When layered LiCoO2 in R-3m (on the r2SCAN+U structure) is calculated with PBEsol with ACBN0's U's, the calculated energy gap is 2.5 eV. When magnesium oxide (MgO) is calculated with B3LYP, the θ_D is 928 K. Measurements on it find a Debye temperature of 946 K (periclase, single crystal). When inverse spinel NiFe2O4 in Imma is calculated with DFT (r2SCAN) (remark: in the model cell's axes, which needn't be the real crystal's), the c11 is 315 GPa, the c12 is 133 GPa, the c13 is 148 GPa, the c33 is 272 GPa, the c44 is 79.8 GPa and the c66 is 64.1 GPa. When B1 lead sulfide (using the r2SCAN-rVV10 relaxed structure) is calculated with r²SCANh, the calculated energy gap is 1.0 eV. Experimentally, it has a band gap of 0.41 eV (bulk). We ran vdW-DF-cx on cobalt triantimonide skutterudite and found that its bulk elastic modulus is 94 GPa. Measurements on it find a bulk modulus of 90 GPa (skutterudite). When B2 cesium iodide is calculated with HSE06, corrected for spin-orbit coupling, the formation energy per atom is -1.7 eV atom⁻¹. Measurements on CsI (Pm-3m) find a formation enthalpy of -83.9 kcal/mol (298 K). We ran HSEsol on 2H-tin disulfide (remark: of the electrons alone, at long wavelengths) and found that its refractive index n is 2.45 and its birefringence δ is 0.596. In the lab, it shows a refractive index of 2.85 (in the basal plane) and a size of the birefringence of 0.69 (CdI2 type, single crystal, at 690 nm). We ran r²SCAN+rVV10 on Ni2MnIn in Fm-3m and found that its cohesion energy is 4.20 eV atom⁻¹. We ran hybrid DFT (HSE06) on orthorhombic lead hafnate in Pbam, #55 and found that its formation energy per atom is -2.6 eV atom⁻¹. When δ-aluminum oxyhydroxide in Pmn21, #31 is calculated with SCAN, the c33 is 374 GPa, the c44 is 178 GPa and the c66 is 137 GPa. We ran r²SCAN+U on iron orthosilicate (Fe2SiO4) in Pnma, #62 and found that its cell parameter a is 10.502 Å, its b is 6.102 Å and its lattice parameter c is 4.832 Å. When it is measured, a = 10.471, b = 6.086, c = 4.818 Å (293 K, diffraction, on the paper's own axes). When tetragonal Mo5Si3 in I4/mcm is calculated with BEEF-vdW, with its ensemble's spread, the formation energy per atom is -0.4 eV atom⁻¹. Measurements on it find a formation enthalpy of -74.1 kcal/mol (298 K). We ran B3LYP on rock-salt PbSe in Fm-3m and found that its rigidity modulus μ of the isotropic aggregate is 27.5 GPa, its polycrystalline Young's modulus E is 68.6 GPa, its Poisson's ratio (polycrystalline average) is 0.246, its c11 is 105 GPa, its c12 is 14.7 GPa and its c13 is 14.7 GPa. In experiments on it, the shear modulus is 25.3 GPa (300 K, ultrasonic pulse-echo), the Young's modulus is 64.8 GPa, the Poisson's ratio is 0.29 (300 K, ultrasonic pulse-echo), the C11 is 124 GPa (cubic) and the C12 is 19.3 GPa (rock salt, 298 K). We ran r²SCAN+rVV10 on iron pyroborate (Fe2B2O5) in P-1, #2 and found that its formation energy per atom is -2.0 eV atom⁻¹. We ran revPBE on RbPb2Cl5 in P21/c, #14 and found that its calculated energy gap is 3.5 eV. When it is measured, the band gap is 4.83 eV (monoclinic). When TaPt3 in P21/m, #11 is calculated with DFT (r2SCAN), the cell volume per atom is 16 Å³/atom. Measurements on it find a volume of 15.35 Å³/atom (diffraction).